cubic FeCoRuSi (space group F-43m); r²SCAN; largest atomic moment: 3.13 μB; magnetisation: 1.22 T; size of the spin polarisation at Fermi level: 91 %; lead of parallel spins over the best other order: 194 meV per magnetic atom [expt.: saturation moment per atom 1.2 μB (5 K, isothermal magnetisation)]
cubic CaZn3Mn4O12 (space group Im-3); GGA-PBE; volume: 9.8 Å³ per atom
rhombohedral Ti2Nb7Cu (space group R-3m); r²SCAN; volume: 17.1 Å³ per atom
tetragonal CsNiF4 (space group P4/mmm); r²SCAN linear response, mean field; mean-field Néel temperature by linear response: 110 K
trigonal La2Ni5H8 (space group P31m); r²SCAN; density: 6.27 g/cm³; energy above competing phases: 82 meV/atom; cohesive energy: 3.68 eV/atom; states at Fermi level: 0.30 per eV per atom
tetragonal K2NaIF2 (space group P4/mmm), compare: mixture; GGA-PBEsol; band gap in PBEsol: 4.04 eV
triclinic Na2Li5Cu2Cl11 (space group P-1); r²SCAN (remark: the magnetic order is undecided); net moment: 0.10 μB per atom
C15 CaPt2 (space group Fd-3m); r²SCAN; energy of formation: -1.02 eV per atom
orthorhombic CsAgCl2; HSE; calculated band gap: 3.77 eV [expt.: optical gap 4.38 eV (powder, indirect, microcrystals grown with NaCl additive (Na/Ag = 0.5), Tauc plot)]
rhombohedral GaMoO3 (space group R32); r²SCAN+U; volume: 10.8 Å³ per atom
CaAgUCl6 (space group P-6); r²SCAN+rVV10; net moment: 0.00 μB per atom
tetragonal Li3Mn2CoP3 (space group P4/nmm); r²SCAN; largest atomic moment: 3.74 μB; magnetisation: 0.05 T; size of the spin polarisation at Fermi level: 34 %; lead of parallel spins over the best other order: -385.3 meV per magnetic atom